According to G0W0@r²SCAN, Rb2CuVS4 (Fddd) (on the r2SCAN+rVV10 structure) has a calculated band gap of 2.50 eV. In experiments on ZrSiO4 (I41/amd), the shear modulus is 109 GPa (zircon, single crystal, 298 K, isotropic average, nonmetamict), the Young's modulus is 230 GPa (zircon, 298 K), the Poisson's ratio is 0.25 (zircon, 298 K), the C11 is 423.7 GPa (zircon, single crystal, set iii of three), the C12 is 69.7 GPa (zircon, single crystal, 298 K, nonmetamict) and the C13 is 154.2 GPa (zircon, single crystal, 298 K). According to B3LYP, zircon (ZrSiO$_{4}$) has an isotropic shear modulus of 105 GPa, an isotropic Young's modulus of 271 GPa, an isotropic Poisson's ratio of 0.291, an elastic constant C11 of 397 GPa, an elastic constant C12 of 59.5 GPa and an elastic constant C13 of 150 GPa. Experimentally, CuH (P63mc) has a formation enthalpy of 5.1 kcal/mol (298 K). According to SCAN, CuH (P6$_{3}$mc) has a formation energy of 0.11 eV/atom. According to GGA-PBEsol, red bronze KMo$_{3}$O$_{9}$ (C2/m) has a lattice constant a of 14.776 Å, a lattice constant b of 7.666 Å, a lattice constant c of 6.370 Å and a cell angle β of 92.53 degrees. When LaB6 (Pm-3m) is measured, the bulk modulus is 163.2 GPa (single crystal, 300 K, derived from measured elastic constants, sound velocity). At the r²SCAN level, LaB$_{6}$ (Pm$\bar{3}$m) shows a bulk modulus of 181 GPa. Measurements on MoN (P63mc) find a volume of 10.01 Å³/atom (diffraction). According to PBE0, delta-MoN (P6$_{3}$mc) has a volume of 9.8 Å³/atom. Experimentally, BaI2 (Pnma) has a formation enthalpy of -605 kJ/mol (PbCl2 type). At the optB86b-vdW level, PbCl2-type BaI$_{2}$ shows a formation energy of -1.88 eV/atom. At the GGA-PBE level, Ba$_{3}$Zr$_{2}$S$_{7}$ (P4$_{2}$/mnm) shows a formation energy of -1.91 eV/atom. Measurements on LaTe (Fm-3m) find a volume of 33.22 Å³/atom (diffraction). At the rVV10 level, rock salt LaTe (Fm$\bar{3}$m) shows a volume of 35.0 Å³/atom. At the r²SCAN+D3 level, Sr2SnSe5 (P21212) shows a formation energy of -1.40 eV/atom. At the AM05 level, PrFe$_{4}$P$_{12}$ (Im$\bar{3}$) shows a bulk modulus of 177 GPa. In the lab, Ta2AlC (P63/mmc) shows a = 3.079, c = 13.854 Å (polycrystal, experiment). According to r²SCAN, Ta2AlC MAX phase (P63/mmc) has a lattice constant c of 13.921 Å. Measurements on Li4GeS4 (Pnma) find a volume of 18.59 Å³/atom (diffraction). According to revPBE+D3, Li4GeS4 (Pnma) has a volume of 17.2 Å³/atom. In experiments on EuTe (phase not stated), the zone-centre LO phonon is 145 cm⁻¹ (1.8 K, resonant Raman scattering). At the GGA-PBE level, rock salt EuTe (remark: the same as its TO mode, since it is a metal in this method) shows a LO phonon at Γ of 109 cm⁻¹. When Ti2GeC (P63/mmc) is measured, the bulk modulus is 211 GPa (MAX phase). According to B3LYP, MAX-phase Ti$_{2}$GeC has a bulk modulus of 154 GPa. In experiments on CoAs3 (Im-3), the bulk modulus is 101 GPa (skutterudite). According to r²SCAN, Reuss's bound at 300 K, skutterudite CoAs$_{3}$ has a bulk modulus of 119 GPa. When Mg2Si (Fm-3m) is measured, the Debye temperature is 578 K (from elastic constants, from measured elastic constants). At the vdW-DF2 level, Mg2Si (Fm-3m) shows a longitudinal speed of sound of 7.44 km/s, a transverse speed of sound of 4.72 km/s and a Debye temperature of 552 K. At the vdW-DF-cx level, PbBi$_{2}$S$_{4}$ (Pnma) shows an elastic constant C33 of 89.6 GPa, an elastic constant C44 of 39.1 GPa and an elastic constant C66 of 27.8 GPa. As measured, CsPbCl3 (Pm-3m) has a = 5.605 Å (cubic). According to r²SCAN-L, cubic CsPbCl3 (Pm-3m) has a lattice constant a of 5.665 Å. At the rev-vdW-DF2 level, LiBaB$_{9}$O$_{15}$ (R$\bar{3}$c) shows a formation energy of -2.63 eV/atom. Measurements on MgTi2O5 (Cmcm) find a formation enthalpy of -2509 kJ/mol (298 K, NIST-JANAF thermochemical tables). According to rVV10, karrooite (MgTi$_{2}$O$_{5}$) has a formation energy of -3.20 eV/atom. When SrAl2O4 (P21) is measured, the optical gap is 6.5 eV (onset of fundamental absorption in VUV spectra). According to evGW0, monoclinic SrAl$_{2}$O$_{4}$ (at the r2SCAN geometry) has a calculated least direct gap of 7.76 eV. At the SCAN level, vulcanite CuTe (Pmmn) shows a longitudinal speed of sound of 2.38 km/s, a transverse speed of sound of 1.37 km/s and a Debye temperature of 148 K. Experiment gives BaEr2ZnO5 (Pnma) a volume of 13.70 Å³/atom (diffraction). At the PBE0 level, BaEr2ZnO5 (Pnma) shows a volume of 13.5 Å³/atom.